Computed values

Within GGA-PBEsol, Sc3PbC [Pm-3m] is found to have a bulk modulus K of 105 GPa. Within PET-OMAD-S (machine-learned potential), Lu [P63/mmc] is found to have a bulk modulus K of 48 GPa. In experiments on it, the bulk modulus is 48 GPa (polycrystal, 298 K). CuAu-ordered In0.5Ga0.5P was studied in PET-OMAD-S (machine-learned potential), where its bulk modulus K equals 71 GPa. Within GGA-PBEsol, cubic diamond (C) (pressure: 4 GPa) is found to have a bulk modulus K of 465 GPa. Experimentally, C (diamond, Fd-3m) at ambient pressure has a bulk modulus of 443 GPa.